r2SCAN gives ZrSiC2 (R3m) (+2.25% uniaxial strain along [0001]) a lowest ω_opt(Γ) (< 0 if imaginary) of 142.9 1/cm.
r2SCAN gives Ca1 H4 Rb2 (I4/mmm) (-2% biaxial strain in the (110) plane) a lowest ω_opt(Γ) (< 0 if imaginary) of 57.70 1/cm.
PET-MAD-S 1.6 (machine-learned potential) gives Hf2TaC3 (I4/mmm) a lowest ω_opt(Γ) (< 0 if imaginary) of 113.4 1/cm.
GFN1-xTB (tight binding) gives As2 B4 P1 Sb1 (P-42m) a lowest ω_opt(Γ) (< 0 if imaginary) of 137.6 1/cm.
CHGNet 0.3.0 (machine-learned potential) gives Sr2TiMnO6 (P4/mmm) (remark: not the ground state) a lowest ω_opt(Γ) (< 0 if imaginary) of -58.44 1/cm.
PBEsol predicts that Ba1 O6 Pb1 Zr2 (P4mm) has a lowest ω_opt(Γ) (< 0 if imaginary) of -83.77 1/cm.
PBE predicts that a sheet of BiBr3 has a lowest ω_opt(Γ) (< 0 if imaginary) of 30.13 1/cm.
PET-OMat-S (machine-learned potential) gives Hg1 Pb1 Te4 Zn2 (Cm) a lowest ω_opt(Γ) (< 0 if imaginary) of 17.38 1/cm.
PET-OMAD-S (machine-learned potential) predicts that Li2 Sc1 Ta1 Te4 (P2/m) has a lowest ω_opt(Γ) (< 0 if imaginary) of 35.40 1/cm.
PBE predicts that wurtzite BAs (P6_3mc) (+2% biaxial strain in the (0001) plane, other dimensions held) has a lowest ω_opt(Γ) (< 0 if imaginary) of 131.8 1/cm, a relative permittivity εr (electronic contribution, averaged over directions) of 9.836 and a directionally averaged long-wavelength refractive index of 3.136. Measurements on unstrained BAs (F-43m) find a refractive index of 3.29 (at 657 nm, Fabry-Perot interference).
PET-OMAD-S (machine-learned potential) predicts that As1 Cl4 Cs1 (Cmmm) has a lowest ω_opt(Γ) (< 0 if imaginary) of -144.7 1/cm.
rigid-ion Morse (force field) gives ZrO2 (P42/nmc) (+2.4% uniaxial strain along [001], other dimensions held) (remark: doubtful: this method may have relaxed the cell to another structure than the given one) a lowest ω_opt(Γ) (< 0 if imaginary) of 402.7 1/cm.
PBEsol predicts that cubic SrTiO3 (Pm-3m) (+1.5% uniaxial strain along [111]) (remark: doubtful) has a lowest ω_opt(Γ) (< 0 if imaginary) of -114.4 1/cm.
LDA predicts that rutile HfO2 (P4_2/mnm) (+3% biaxial strain in the (001) plane) has a lowest ω_opt(Γ) (< 0 if imaginary) of 98.12 1/cm.
SevenNet-0 (machine-learned potential) predicts that Ca1 O7 Sr2 Zr2 (I4mm) has a lowest ω_opt(Γ) (< 0 if imaginary) of -131.0 1/cm.
PET-OMat-S (machine-learned potential) gives rock-salt SiC (Fm-3m) (+3.6% uniaxial strain along [111]) a lowest ω_opt(Γ) (< 0 if imaginary) of 316.8 1/cm.
r2SCAN gives In2 Pt1 (Fm-3m) (at 4 GPa) a lowest ω_opt(Γ) (< 0 if imaginary) of 146.6 1/cm.
PBE predicts that spinel CdCr2S4 (Fd-3m) has a lowest ω_opt(Γ) (< 0 if imaginary) of 92.38 1/cm.
PET-OMAD-S (machine-learned potential) predicts that ordered Sc0.5In0.5N (Cm) has a lowest ω_opt(Γ) (< 0 if imaginary) of 114.0 1/cm.
LDA gives ordered Mg0.5Cd0.5Se (R3m) (on the lattice of MgZnSe2) a lowest ω_opt(Γ) (< 0 if imaginary) of 11.84 1/cm.
PET-OMat-S (machine-learned potential) predicts that Co2 Dy1 Ge1 Sn1 (I4mm) has a lowest ω_opt(Γ) (< 0 if imaginary) of 93.64 1/cm.
PBE predicts that Ag2CeAs2 (P-3m1) (-0.5% biaxial strain in the (10-10) plane) has a lowest ω_opt(Γ) (< 0 if imaginary) of 68.91 1/cm.
PBE gives atokite (Pd3Sn) (-0.5% uniaxial strain along [111]) a lowest ω_opt(Γ) (< 0 if imaginary) of 101.9 1/cm.
PBEsol predicts that Al2 O3 (P3_121) has a lowest ω_opt(Γ) (< 0 if imaginary) of 105.8 1/cm, a relative permittivity εr (electronic contribution, averaged over directions) of 2.790, a directionally averaged long-wavelength refractive index of 1.670 and a ne − no of 0.006. Measurements on Al2 O3 (corundum, R-3c) find a size of the birefringence of 0.008 (ruby and sapphire varieties). Measurements on Al2 O3 (phase not stated) find an electronic permittivity of 3.1 (square of refractive index). Measurements on Al2 O3 (sapphire, R-3c) find a refractive index of 1.768 (single crystal, at 589.29 nm, 298 K).